r2SCAN+U+rVV10 run on monoclinic FeC₆O₄Cl₂·3H₂O (C2/c) finished: energy above hull = 200 meV/atom, density = 2.28 g/cm³
r2SCAN+rVV10 run on hexagonal Na₂CuAuTe₂ (P-6m2) finished: sunlight absorbed by an opaque piece = 72 %, daylight through a 10 nm film = 64 %, width of hyperbolic range = 0.00 eV, mean interband ε2 from 800 to 2500 nm = 4.3
r2SCAN+U run on cubic MnF₂ (manganese(II) fluoride) (Pa-3) finished: volume = 12 Å³/atom [experiment: MnF2 (P42/mnm): volume 13.11 Å³/atom (diffraction)]
r2SCAN run on orthorhombic Li₂US₄ (Imma) finished: calculated band gap = 0.9 eV
r2SCAN run on rhombohedral NiCu₄ (R-3m) finished: log moment slope with log volume = 2.96, hydrostatic bulk modulus = 175 GPa
r2SCAN run on tetragonal Y₄MgAl₃ (P4/mmm) finished: volume = 24 Å³/atom
r2SCAN run on CaYCuAu (Amm2) finished: states at Fermi level with spin-orbit coupling = 0.66 per eV per atom
r2SCAN+U run on monoclinic MnNb₃O₆ (C2/m) finished: electrons per atom (filled shells, Mn 3d) = 5.2, band centre from the valence band top (filled shells, Mn 3d) = -5.06 eV, electrons per atom (filled shells, Nb 4d) = 3.1, band centre from the valence band top (filled shells, Nb 4d) = -5.11 eV, electrons per atom (filled shells, O 2p) = 4.9, band centre from the valence band top (filled shells, O 2p) = -6.23 eV
r2SCAN run on orthorhombic Ta₃GeB (Cmcm) finished: states at the Fermi level = 0.26 per eV per atom
r2SCAN+U run on BiFeSbO6 (P-3) finished: shear modulus = 74.5 GPa, Young's modulus = 193 GPa, Poisson ratio = 0.29, density = 7.13 g/cm³, hydrostatic bulk modulus = 153 GPa, universal anisotropy index = 0.47
r2SCAN run on orthorhombic CaLaPd₁₀ (Pmmm) finished: volume = 18 Å³/atom
r2SCAN run on Ni2Al2Si (Pmmn) finished: reflectance (450 nm) = 43 %, reflectance (550 nm) = 39 %, reflectance (633 nm) = 37 %, reflectance (650 nm) = 40 %
r2SCAN run on cubic Ca₆Si₂O (Fm-3m) finished: shear modulus = 42.8 GPa, Young's modulus = 98.8 GPa, Poisson ratio = 0.15, density = 2.39 g/cm³, hydrostatic bulk modulus = 47.5 GPa, universal anisotropy index = 0.02
r2SCAN+rVV10 run on AgBiGe2Se6 (C2/c) finished: electron mass (at 11° from the normal to the bc plane) = 0.26 m_e, electron mass (at 11° from c) = 0.40 m_e, electron mass (along b) = 0.52 m_e
r2SCAN+U run on monoclinic NaSrCrF₆ (P2₁/c) finished: bulk over shear modulus = 2.11, longitudinal sound speed = 4.81 km/s, transverse sound speed = 2.59 km/s, mean sound speed = 2.89 km/s, Debye temperature = 360 K, minimum lattice thermal conductivity = 0.97 W/(m K)
r2SCAN run on hexagonal Mg₃Ag₅In (P6₃/mcm) finished: width of hyperbolic range = 0.00 eV, mean interband ε2 from 800 to 2500 nm = 47
r2SCAN run on rhombohedral Sr₃ZnPdO₆ (R-3c) finished: mean Bader charge (Sr) = 1.60 e, mean Bader charge (Zn) = 1.27 e, mean Bader charge (Pd) = 1.38 e, mean Bader charge (O) = -1.24 e
r2SCAN run on tetragonal CuAl (I4₁/amd) finished: bulk modulus = 127 GPa
r2SCAN run on YRuGa2 (Pnma) finished: bulk modulus = 117 GPa
r2SCAN run on monoclinic Nb₈Sn₂Ge (C2/m) finished: electrons per atom (filled shells, Ge 4s) = 1.3, band centre from the Fermi level (filled shells, Ge 4s) = -9.28 eV, electrons per atom (filled shells, Ge 4p) = 2.9, band centre from the Fermi level (filled shells, Ge 4p) = -3.30 eV
r2SCAN+rVV10 run on triclinic RbNpI₂Br₆ (P-1) finished: largest spin moment within a sphere = 2.40 μB
r2SCAN run on tetragonal Sc₂CoGaSe (P4/nmm) finished: magnetic moment = 0.0 μB/atom
r2SCAN run on trigonal TiNb₃Ga₂C₂ (P3m1) finished: interband ε2 (3 eV) = 18, interband ε2 (5 eV) = 15
HSE06 run on CuAlTeO6 (P42nm) finished: calculated band gap = 2.2 eV
r2SCAN run on orthorhombic HfMn₅Al₇ (Imm2) (remark: metallic, and in good metals electrons carry most of the heat) finished: bulk over shear modulus = 1.25, longitudinal sound speed = 6.14 km/s, transverse sound speed = 3.82 km/s, mean sound speed = 4.21 km/s, Debye temperature = 513 K, minimum lattice thermal conductivity = 1.3 W/(m K)
r2SCAN run on orthorhombic MgRuSb (Pnma) finished: electrons per atom (filled shells, Ru 4d) = 7.8, band centre from the Fermi level (filled shells, Ru 4d) = -2.16 eV, electrons per atom (filled shells, Sb 5s) = 1.6, band centre from the Fermi level (filled shells, Sb 5s) = -10.34 eV, electrons per atom (filled shells, Sb 5p) = 3.7, band centre from the Fermi level (filled shells, Sb 5p) = -4.01 eV
r2SCAN+rVV10 run on monoclinic Be₂PtBr₈ (C2/m) finished: electron density of states mass = 13 m_e, effective density of conduction states at 300 K = 1.2e+21 per cm³, distance to the next conduction band = 0.07 eV, hole mass = 1.7 m_e, hole density of states mass = 2.9 m_e, effective density of valence states at 300 K = 1.2e+20 per cm³
r2SCAN run on orthorhombic CaIrGa (Pnma) finished: nearest neighbours (Ir–Ga) = 2.54 Å, nearest neighbours (Ca–Ir) = 3.00 Å
r2SCAN run on tetragonal Ba₂Zn₃Sn₄Ge (P-4m2) finished: electrons per atom (filled shells, Sn 5p) = 3.5, band centre from the Fermi level (filled shells, Sn 5p) = -2.73 eV, electrons per atom (filled shells, Ge 4s) = 1.6, band centre from the Fermi level (filled shells, Ge 4s) = -8.44 eV, electrons per atom (filled shells, Ge 4p) = 2.9, band centre from the Fermi level (filled shells, Ge 4p) = -3.59 eV
r2SCAN run on monoclinic Ta₃NbRu (C2/m) finished: resistivity times mean free path along worst axis = 18.7 ×10⁻¹⁶ Ω m²
r2SCAN run on orthorhombic Mo₃MnB₃ (Cmcm) finished: volume = 10 Å³/atom
r2SCAN run on monoclinic La₂ReOs₂B₅ (C2) finished: states at the Fermi level per eV per atom of its element (La 5d) = 0.27, states at the Fermi level per eV per atom of its element (La 4f) = 0.041, states at the Fermi level per eV per atom of its element (Re 5d) = 0.38, states at the Fermi level per eV per atom of its element (Os 5d) = 0.23, states at the Fermi level per eV per atom of its element (B 2p) = 0.057